Simulation summary

crystal & symmetry & system & functional & result & measured \\
\hline
lithium nickel phosphide (LiNi2P2) & I4/mmm & (102) surface, non-spin-polarized & r2SCAN meta-GGA & surface energy 0.98 J/m2 & - \\
barium zirconium niobium oxide (Ba2ZrNbO6) & Fm-3m & - & r2SCAN meta-GGA & volume 14.3 Å³/atom & - \\
magnesium tetraboride (MgB4) & Pnma & - & r2SCAN meta-GGA & volume 8.9 Å³/atom & volume = 9.04 Å³/atom (diffraction) \\
(ClF2)(AsF6) & C2/c & (110) surface & r²SCAN+rVV10 & surface energy 0.14 J/m2 & - \\
alpha-germanium(II) telluride & R3m & - & HSE06 hybrid DFT & computed least direct gap 0.97 eV; computed band gap with spin-orbit coupling 0.63 eV & optical gap = 0.5 eV \\
indium tungsten oxide (InWO4) & Pmn21 & - & r2SCAN meta-GGA & formation energy -2.04 eV/atom & - \\
Sc7Ni2Ga & P42/nmc & wavelength: 633, thickness: 10 & r2SCAN meta-GGA & yellowness b* 5; chroma C* 5; share of sunlight that a flat surface absorbs 44 %; transmittance of daylight through a film 10 nm thick 25 %; width of the hyperbolic range of photon energy 0.00 eV; contrast of the reflectance between polarisations at 633 nm 3 points & - \\
VClF2 & C2/m & temperature: 300 & r²SCAN+U+rVV10 & share of the heat-carrying phonons' scattering that is by four-phonon collisions at 300 K by the Boltzmann equation in r2SCAN+U 13.7 %; free path beyond which half of the heat is carried at 300 K by the Boltzmann equation in r2SCAN+U 11.2 nm & - \\
Sc4Te4Se & C2/m & - & derived from Eliashberg theory (on r²SCAN's linear response, with PBEsol's spin-orbit correction) & depairing current density without defects 1 MA/cm² & - \\
In2Al3As5 & Imm2 & - & r²SCANh & volume 24.8 Å³/atom & - \\
V3TaP4O20 & P2/c & temperature: 300 & Boltzmann equation in PET-MAD, on a structure that the potential relaxed and DFT didn't & mean lattice thermal conductivity at 300 K by the Boltzmann equation in a learned potential 6.15 W/(m K); lattice thermal conductivity in its best direction at 300 K by the Boltzmann equation in a learned potential 8.00 W/(m K); lattice thermal conductivity in its worst direction at 300 K by the Boltzmann equation in a learned potential 2.88 W/(m K); ratio of the best direction's lattice thermal conductivity to the worst's at 300 K by the Boltzmann equation in a learned potential 2.78; mean lattice thermal conductivity with one isotope of each element at 300 K by the Boltzmann equation in a learned potential 6.16 W/(m K); mean width of the phonons, as a share of their frequency, at 300 K by the Boltzmann equation in a learned potential 1.23 % & - \\
lanthanum bismuth oxide (LaBiO4) & C2/c & (021) surface & r2SCAN meta-GGA & ionization potential 5.75 eV & - \\